Computed values

Ca3ZnF8 (space group Cmmm), -1.2% biaxial strain in the (100) plane by DFT-PBEsol → longest distance from Ca to its first shell of neighbours 2.257 Å, strain normal to the (100) plane 0.650 %
Zn6CdMgS8 (space group P-42m, no. 111) by SevenNet-0 (machine-learned potential) → energy of formation -0.85 eV/atom
h-BN by DFT-HSE06 → theoretical band gap 4.77 eV; vs experiment: band gap 5.9 eV (h-BN, approximate)
Au3RbS2 (space group C2/m, no. 12), -1.5% uniaxial strain along [010] by DFT-PBE → energy relative to the unstrained cell 3.195 meV/atom, uniaxial stress, positive in tension -2.249 GPa
Nb3W4Mo (space group Cmm2), -2% biaxial strain in the (001) plane by PET-OMat-S (machine-learned potential) → energy relative to the unstrained cell 16.87 meV/atom, mean in-plane stress, positive in tension -8.434 GPa
InN (space group F-43m, no. 216) by DFT-PBEsol → volume 15.4 Å³/atom; vs experiment: InN (P63mc): volume 15.39 Å³/atom (diffraction)
ordered Na0.5Li0.5S (space group P3m1, no. 156), -1.5% biaxial strain in the (0001) plane by DFT-PBEsol → mean electron mass 0.45 m_e
Hg3CoO4 (space group Cm, no. 8) by DFT-r2SCAN (remark: doubtful: it includes the strain energy of another functional's geometry) → energy of formation -0.44 eV/atom